DFT results

Within PBEsol, orthorhombic In$_4$SnSiO$_{10}$ (Amm2) is found to have a V/N of 13.2 Å³/atom.
Within PET-MAD-S 1.6 (machine-learned potential), Sn3Si3N8 (P-6) is found to have a V/N of 13.1 Å³/atom.
Within PBE, orthorhombic Na$_5$MnO$_4$ (Pmn2$_1$) ((001)-layered antiferromagnetic order) is found to have a largest on-site spin moment of 3.370 μ_B and an energy referenced to the solution from a ferromagnetic initial guess of -3.10 meV per Mn atom.
Within PBEsol+D3(BJ), 3C-GaP (applied [110]–[001] shear of +4.5%) is found to have a lowest zone-centre optic mode frequency (negative when imaginary) of 370.2 cm⁻¹.
rhombohedral Rb$_2$SCl$_3$I$_3$ (R3m) was studied in PBEsol, where its m$_e$* equals 0.40 m_0.
Within PBEsol, an ultrathin sheet of BiCl$_3$ is found to have an electron affinity (EA) of 4.32 eV.
Within PBE, monoclinic CdMn$_2$ZnSe$_4$ (Pm) ((100) plane strained biaxially by +3%, remaining dimensions unchanged) (remark: doubtful) is found to have an energy difference ΔE with respect to the unstrained lattice of 15.39 meV/atom.
monoclinic NbWMo$_2$ (P2/m) ((001) plane strained biaxially by +2%, remaining dimensions unchanged) was studied in PET-OMat-S (machine-learned potential), where its energy difference ΔE with respect to the unstrained lattice equals 21.24 meV/atom and its ⟨σ$_∥$⟩ (tension positive) equals 9.870 GPa.
Within r²SCAN, tetragonal LaTiO$_2$S (P4/mmm) is found to have a density of electronic states g(E) within roughly 0.2 eV on either side of the Fermi level of 0.380 states/eV per atom.
Within r2SCAN0, monoclinic NaBiTi$_2$O$_6$ (C2/m) is found to have a computed smallest direct gap of 4.981 eV. When Bi0.5Na0.5TiO3 (rhombohedral perovskite, R3c) is measured, the band gap is 3.07 eV (powder, UV-vis absorption).
trigonal ordered Sn$_{0.625}$Si$_{0.375}$ (P3m1) ((0001) biaxial strain, ε = -1.5%) was studied in PBEsol, where its (0001) out-of-plane strain equals 0.888 %.
brownmillerite Sr$_2$In$_2$O$_5$ (Ima2) (uniaxial strain ∥ [100]: -0.8%) was studied in r²SCAN, where its longest Sr bond length in the first coordination shell equals 2.810 angstrom and its mean lateral strain ε$_{lat}$ equals 0.267 %.